{"formula": "YScAlN3", "sg": "Imm2", "case": "under uniaxial strain of +3.6% in the [001] direction, other dimensions fixed", "xc": "DFT (r2SCAN)", "electron effective mass m* [m_0]": 0.35}
{"formula": "Au4Ag5Sn3", "sg": "P3m1", "case": "(0001) in-plane biaxial strain of +2.4%", "xc": "DFT (PBEsol)", "lattice strain perpendicular to the (0001) planes [%]": -1.920}
{"formula": "ZB gallium arsenide", "case": "-2% axial strain in the [001] direction", "xc": "GFN1-xTB (tight binding)", "strain energy per atom [meV atom⁻¹]": 1.594, "uniaxial stress (+ tensile, − compressive) [GPa]": -1.046}
{"formula": "CsCl-type TiRu", "case": "(111)-plane biaxial strain: +3.6%, cell clamped out of plane", "xc": "DFT (PBE)", "remark": "without LO-TO splitting", "highest phonon wavenumber at q = 0 (without LO–TO splitting) [cm-1]": 193}
{"formula": "ordered Hf0.5Ti0.5SSe", "case": "atomically thin sheet, isotropic in-plane strain of +2%", "xc": "DFT (PBEsol)", "strain energy per atom [meV atom⁻¹]": 7.058, "mean normal membrane stress (tension positive) [N/m]": 1.618}
{"formula": "Cd2HgS3", "sg": "I-4m2", "xc": "DFT (PBEsol)", "computed smallest valence-to-conduction band gap at the same k-point [eV]": 0.464}
{"formula": "ordered Hf0.5Zr0.5S2", "case": "atomically thin sheet, isotropic in-plane strain of +3%", "xc": "DFT-LDA", "E_vac − E_CBM [eV]": 5.4}
{"formula": "NbGe2", "sg": "I4/mmm", "xc": "DFT (PBEsol)", "D(E) averaged from about 0.2 eV below to about 0.2 eV above EF [states/eV per atom]": 0.303, "mean Fermi velocity ⟨vF⟩ [10⁵ m/s]": 7.036}
{"formula": "tantalum phosphide", "sg": "I4_1md", "case": "-2.4% axial strain in the [100] direction", "measured": "unstrained TaP (body-centred tetragonal, non-centrosymmetric, I41md): a = 3.32, c = 11.34 Å (single crystal, 300 K, x-ray diffraction); unstrained TaP (tetragonal, I41md): density = 11.15 g/cm³", "xc": "DFT (r2SCAN)", "lattice parameter c [angstrom]": 11.51, "calculated density [g/cm³]": 11.26, "mean NN distance [angstrom]": 2.519, "shortest Ta nearest-neighbour distance [angstrom]": 2.514, "longest Ta–X distance (X = first-shell neighbor) [angstrom]": 2.532, "average Poisson strain [%]": 0.796}
{"formula": "ordered Hf0.5Zr0.5Se2", "sg": "C2/m", "case": "-3% axial strain in the [100] direction", "xc": "hybrid DFT (HSE06)", "remark": "doubtful: the step to a band edge, which was taken from another method's bands, may not hold here", "computed band gap [eV]": 0.6}
{"formula": "ordered Sr0.5Ca0.5TiO3", "sg": "P4/mmm", "case": "pressurized to 2.5 GPa", "xc": "DFT (PBE)", "unit-cell parameter a [angstrom]": 3.893, "lattice parameter c [angstrom]": 7.783, "calculated density [g/cm³]": 4.496, "mean NN distance [angstrom]": 2.099, "shortest O nearest-neighbour distance [angstrom]": 1.921, "longest O–X distance (X = first-shell neighbor) [angstrom]": 1.971}
{"formula": "ordered Sn0.25Si1.25Ge0.5C", "sg": "P3m1", "xc": "DFT (PBEsol)", "V/N [Å3/atom]": 14}
{"formula": "rocksalt lithium chloride", "sg": "Fm-3m", "case": "(001) in-plane biaxial strain of +1%", "xc": "DFT (PBE)", "strain energy per atom [meV atom⁻¹]": 0.610, "mean in-plane normal stress in the tension-positive convention [GPa]": 0.559}
{"formula": "BeCd4Zn3S8", "sg": "Pm", "xc": "MACE-MPA-0+D3(BJ) (machine-learned potential)", "V/N [Å3/atom]": 21}
{"formula": "ordered Sn0.25Si0.25Ge0.5", "sg": "P-4m2", "case": "under uniaxial strain of +3.6% in the [001] direction, other dimensions fixed", "xc": "DFT (PBEsol)", "remark": "without LO-TO splitting", "highest phonon wavenumber at q = 0 (without LO–TO splitting) [cm-1]": 345}
{"formula": "hexagonal boron nitride", "case": "(0001) in-plane biaxial strain of +1.2%", "xc": "r²SCAN+rVV10", "strain energy per atom [meV atom⁻¹]": 8.253, "mean in-plane normal stress in the tension-positive convention [GPa]": 12.78}
{"formula": "zincblende indium arsenide", "sg": "F-43m", "case": "(001) in-plane biaxial strain of +2%", "xc": "r²SCAN+D4", "strain energy per atom [meV atom⁻¹]": 5.029, "mean in-plane normal stress in the tension-positive convention [GPa]": 1.432}
{"formula": "PbAsO3", "sg": "Fm-3m", "xc": "DFT (PBEsol)", "V/N [Å3/atom]": 12}
{"formula": "GeSi2N4", "sg": "P2_1/m", "xc": "RPBE", "remark": "doubtful: it includes the strain energy of another functional's geometry", "formation energy from the elements [eV/atom]": -0.6}
{"formula": "copper(I) telluride", "sg": "Cmcm", "xc": "DFT (PBE)", "D(E) averaged from about 0.2 eV below to about 0.2 eV above EF [states/eV per atom]": 0.101}
{"formula": "Ge2SbAuTe5", "sg": "P3m1", "case": "-1% biaxial strain in the (0001) plane", "xc": "PET-OMat-S (machine-learned potential)", "strain energy per atom [meV atom⁻¹]": 0.927, "mean in-plane normal stress in the tension-positive convention [GPa]": -0.511}
{"formula": "MoWSe4", "sg": "P-3m1", "xc": "GFN1-xTB (tight binding)", "V/N [Å3/atom]": 19}
{"formula": "ordered Sc0.5Ga0.5N", "sg": "Pna2_1", "xc": "DFT (PBE)", "computed band gap [eV]": 3.2}
{"formula": "CoCuAl4", "sg": "P4/mmm", "xc": "DFT-LDA", "D(E) averaged from about 0.2 eV below to about 0.2 eV above EF [states/eV per atom]": 0.509}